Computed values

the study of a defect in HSE06 (on r2SCAN's structures) predicts that a fluorine-on-oxygen substitution (F_{O}) in monoclinic KV₃O₈ in P2₁/m has a min(E_T − E_V, E_C − E_T) for the deepest defect level in HSE06 of 1.10 eV and a dopant donor ionisation energy from the conduction-band edge calculated with HSE06 of 1.10 eV.
an optimally tuned hybrid (PBE-based) predicts that monoclinic Ba₂P₂S₆ in P2₁/c has a SR exact-exchange weight from optimal tuning of 33.1 % and a quadratic spread of the Wannier function used to tune the functional of 3.64 Å².
Experiment gives Cu3AsS4 (Pmn21) a volume of 18.46 Å³/atom (diffraction). r²SCAN predicts that cubic Cu₃AsS₄ in P4̄3m has a volume per atom of 18.2 Å3/atom.
r2SCANh gives MnSn7Nb8O28 in C2 (remark: the magnetic order is undecided) a largest atom-resolved magnetic moment of 4.17 μB and a magnetization of 0.09 T.
HSE06 predicts that CuNi7Ta16O48 in P-1 has a mass per unit volume of 8.43 g cm⁻³ and an energy relative to competing phases of 3 meV/atom.
r²SCAN gives Ca5Sb2Te2 in C2/m a volume per atom of 36.9 Å3/atom.
Experimentally, CsMoO2F3 (Imma) has a volume of 17.89 Å³/atom (diffraction). r2SCAN+rVV10 gives orthorhombic CsMoO₂F₃ in Imma a volume per atom of 17.6 Å3/atom.
r2SCAN+U predicts that trigonal Mg₄V₂O₉ in P3̄c1 has a calculated bandgap energy of 2.39 eV.
In experiments on LaGaO3 (Pnma), the static permittivity is 25 (orthorhombic, at 1 MHz). HSE06 predicts that orthorhombic perovskite LaGaO₃ has a static dielectric constant ε_0 of 26.0.
the study of doping limits (r2SCAN, against HSE06's band edges) gives chalcopyrite MgGeP₂ an E_C − E_F at the n-type doping limit of 0.18 eV, a p-type Fermi level limit above E_v of 0.39 eV and a lower of the n-type and p-type doping limits of 0.18 eV.
r2SCAN+rVV10 gives rhombohedral Sr₂SeS in R3̄m a total magnetic moment per atom of 0.00 Bohr magnetons per atom.
RPBE gives an orthorhombic AuIn(210) slab in Pnma a CO adsorption energy using the revised PBE functional of Hammer, Hansen and Nørskov of 0.00 eV, a COOH adsorption energy using the revised PBE functional of Hammer, Hansen and Nørskov of 0.25 eV and a RPBE adsorption energy difference (CO minus COOH) of -0.26 eV.
r2SCAN, against HSE06's band edges predicts that a chromium-on-boron substitution (Cr_{B}) in tetragonal AgBSe₂ in I4̄2d has a donor ionization energy ΔE_D from the conduction band edge of 2.18 eV, an acceptor ionization energy ΔE_A from the valence band edge of 1.28 eV and a depth of the deepest CTL from the closest band edge of 1.28 eV.
the study of a defect in HSE06 (with r2SCAN+rVV10's lattice and size correction) gives a vanadium-on-cadmium substitution in rhombohedral CdAlSbS in R3m an E_C − E_D (HSE06) of 0.98 eV and a min(E_T − E_V, E_C − E_T) for the deepest defect level in HSE06 of 0.11 eV.
r²SCAN gives monoclinic PSe in P2₁/c (temperature: 300, carriers: electrons, doping: 19) an electron mobility μ_e at 300 K along the second-highest-mobility axis (AMSET) of 26 cm²/(V s), a relative contribution of polar optical phonons to electron scattering in the pure crystal at 300 K of 90 %, a Fröhlich scattering rate for electrons in the pristine material at 300 K of 24.3 per ps, an AMSET-calculated mobility at 300 K for an electron concentration of 10¹⁹ cm⁻³ of 15 cm²/(V s), a σ (AMSET, n_e = 10¹⁹ cm⁻³, T = 300 K) of 24 S/cm and an AMSET-calculated best-axis power factor (PF) at 300 K, maximized over electron concentration of 27.7 μW/(cm K²).
r²SCAN predicts that a neutral aluminum vacancy (V_{Al}) in tetragonal YAg₄Al₂ in I4/mmm (Al-rich) has a formation energy E_f of 1.55 eV.
r2SCAN+rVV10 gives orthorhombic CdZn₂Se₃ in Cmc2₁ a total magnetic moment per atom of 0.00 Bohr magnetons per atom.
r²SCAN gives a hexagonal LuFe₄B(101̄0) slab in P6/mmm a surface energy γ of 2.26 J m⁻².
r²SCAN gives the (120) surface of AgCd2AlO4 in Pmn21 a surface energy γ of 0.82 J m⁻².
r²SCAN gives interstitial H in TiGeSi in C2/c a binding energy of an extra hydrogen atom to the host lattice of -0.50 eV, a change in cell volume induced by one extra hydrogen atom of 3.1 Å³ and a H-induced change in net cell magnetic moment (one atom added) of 0.00 μB.
r²SCAN predicts that tetragonal Ba₂V₅O₉ in P4/mmm has a bulk modulus of 177 GPa.
r²SCAN predicts that the (131) surface of Ce3GeTe2 in C2/m has a work function φ of 2.99 eV.
r2SCAN+rVV10 predicts that pyrochlore Y2Hf2O7 in Fd-3m has a total magnetic moment per atom of 0.00 Bohr magnetons per atom.
r2SCAN+rVV10 predicts that cubic Ni₅Se₈ in F4̄3m has a bulk modulus of 75 GPa.
r2SCAN+U gives monoclinic Ni₇SnB₁₆O₃₂ in C2 a mass per unit volume of 4.49 g cm⁻³ and an energy relative to competing phases of 64 meV/atom.
Measurements on BaZrO3 (Pm-3m) find a band gap of 4.93 eV (powder, diffuse reflectance). HSE06 gives cubic BaZrO₃ a calculated bandgap energy of 4.72 eV.
r²SCAN predicts that Ti3Zn3N in Fd-3m has a mass per unit volume of 6.34 g cm⁻³, an energy relative to competing phases of -11 meV/atom, a cohesion energy of 4.13 eV/atom and a density of states at the Fermi level of 0.60 per eV per atom.
r²SCAN predicts that TiRh3 in Pm-3m has a r2SCAN resistivity of a square wire of width 8 nm at 300 K of 20.7 μΩ·cm.
r²SCAN gives a tetragonal BaPdTl₃(112) slab in I4mm (remark: on the Pd side of (112), next to Ba and Pd) an E_FS(H₂ dissociation, adjacent fragments, r²SCAN) of -0.17 eV.
r²SCAN predicts that monoclinic Y₂CoSi₂ in C2/m has a mass per unit volume of 5.15 g cm⁻³, an energy relative to competing phases of 18 meV/atom, a cohesion energy of 5.23 eV/atom and a density of states at the Fermi level of 0.52 per eV per atom.
r2SCAN+rVV10 predicts that rhombohedral Li₃GaF₆ in R3 has a mass per unit volume of 3.59 g cm⁻³, an energy relative to competing phases of -16 meV/atom and a cohesion energy of 4.45 eV/atom.
r²SCAN predicts that a trigonal Ta₃MnFe₈(101̄1) slab in P3m1 has a surface energy γ of 2.80 J m⁻².